Computed values

| Compound | Space group | Case | Functional | Remark | Result | expt. |
|---|---|---|---|---|---|---|
| HfPdTe4 | P-3m1, #164 | phosphorus dopant on a tellurium site (P_Te) (next to 3 Pd), 1 in 16 | rVV10 | - | substitutional energy 0.7 eV | - |
| Ba2SrAlO | P4/mmm | - | DFT-LDA | - | N(E) within ~0.4 eV of EF 0.650 states/eV per atom | - |
| Zr3NbO | Pm-3m, #221 | carbon dopant on an oxygen site (C_O), 1 in 8 | r²SCAN | - | cell parameter a 4.494 Å; avg. dopant–NN distance (6 neighbors) 2.238 Å; change in cell volume per atom 0.509 % | - |
| Ta2Nb5 | R-3m, #166 | (0001) surface plane, 6.6 Å film | MACE-MPA-0 (machine-learned potential) | - | surface energy σ 2.7 J m⁻² | - |
| BaAu2GaSi | P4/nmm | neutral Ba vacancy, 30-atom cell | r²SCAN | - | mean outward displacement of first-shell atoms from the defect site -0.066 Å; largest host-atom relaxation distance 0.157 Å | - |
| BaSr5TiO8 | P4/mmm, #123 | middle pair | HSE | - | closest separation of the Ba atom pair 5.054 Å | - |
| BiSb2Te3 | P-3m1, #164 | sulfur dopant on a tellurium site (S_Te) (next to 3 Sb), 1 in 24 | rVV10 | - | substitutional energy -0.1 eV | - |
| TaAsO5 | - | (100) thin film, about 10 Å thick (on the ordered crystal's own axes) | MS0 | - | ionization energy 8.0 eV | - |
| BaSrMg2In6 | C222, #21 | - | DFT-LDA | - | N(E) within ~0.4 eV of EF 0.329 states/eV per atom | - |
| Cd2HgZnTe4 | P-42m, #111 | indium dopant on a zinc site (In_Zn), 1 in 4 | SevenNet-0 (machine-learned potential) | - | substitutional energy 0.1 eV | - |
| GaAl6P3As4 | P-1 | neutral Ga-on-As antisite (next to 4 Al and 2 Ga), 28-atom cell | HSE | - | N(E) within ~0.4 eV of EF 0.235 states/eV per atom | - |
| Ta9VGe6 | Amm2, #38 | neutral antisite tantalum on the germanium sublattice (Ta_Ge) (site 1 of 4), 32-atom cell | r²SCAN | - | N(E) within ~0.4 eV of EF 0.565 states/eV per atom | - |
| HfZr2Ti4N7 | R3m, #160 | - | HSEsol | - | N(E) within ~0.4 eV of EF 0.304 states/eV per atom | - |
| ZrP2O6F2 | P-3m1 | sheet, 1 layer | DFT-LDA | doubtful: it includes the strain energy of another functional's geometry | heat of formation -3.1 eV per atom | - |
| TiAu9 | C2/m, #12 | - | EAM (force field) | - | volume 17 Å³/atom | - |
| V2ZnN | R-3m | neutral N vacancy, 28-atom cell, from the pure elements | GGA-PBEsol | - | E_form 3.3 eV | - |
| In2TeS | - | phosphorus dopant on a sulfur site (P_S) in a sheet, 1 in 9 | r2SCAN+rVV10 | - | net spin magnetisation per cell 1 μB; highest spin magnetic moment among all atomic sites 0.396 μB | - |
| Co5Pd2 | C2/m, #12 | - | PET-OMat-S (machine-learned potential) | - | Hill shear modulus 75.59 GPa; VRH Young's modulus 196.0 GPa; Poisson's ratio (Voigt–Reuss–Hill average) 0.296; isotropic aggregate VP 5.158 km/s; transverse acoustic velocity vT in polycrystalline form 2.775 km/s; θD from the mean sound velocity 400.0 K | - |
| Ga6AsP4Sb | P1, #1 | - | GGA-PBEsol | - | reciprocal of the direction-averaged inverse hole effective mass 0.172 mₑ; mixing enthalpy with respect to Cm Ga6P5Sb and Cm Ga6As5Sb -0.518 meV atom⁻¹ | - |
| SrNiSi2 | R-3m | (10-10) surface, 5.6 Å film | HSE | doubtful | N(E) within ~0.2 eV of EF 0.267 states/eV per atom | - |
| Sr2ZrSnO6 | P2_1/c, #14 | bismuth dopant on a tin site (Bi_Sn), 1 in 4 | DD-PBE0 | doubtful | net spin magnetisation per cell 0.500 μB; highest spin magnetic moment among all atomic sites 0.093 μB | - |
| Ga4Se3S | Pmc2_1, #26 | - | r2SCAN-L | doubtful: it includes the strain energy of another functional's geometry | heat of formation -0.7 eV per atom | - |
| MnAsSe4 | P-1, #2 | - | PBEsol+DMFT | - | max. long-lived d moment (PM state) 2.785 μB; largest unscreened (instantaneous) d-shell local moment 3.106 μB | - |
| SrCu2SiS4 | I-42m, #121 | (100) surface plane, 15.3 Å film | GGA-PBEsol | - | calculated minimum direct band gap 1.406 eV | bulk SrCu2SiS4 (P31): smallest direct gap = 3.4 eV (powder, diffuse reflectance) |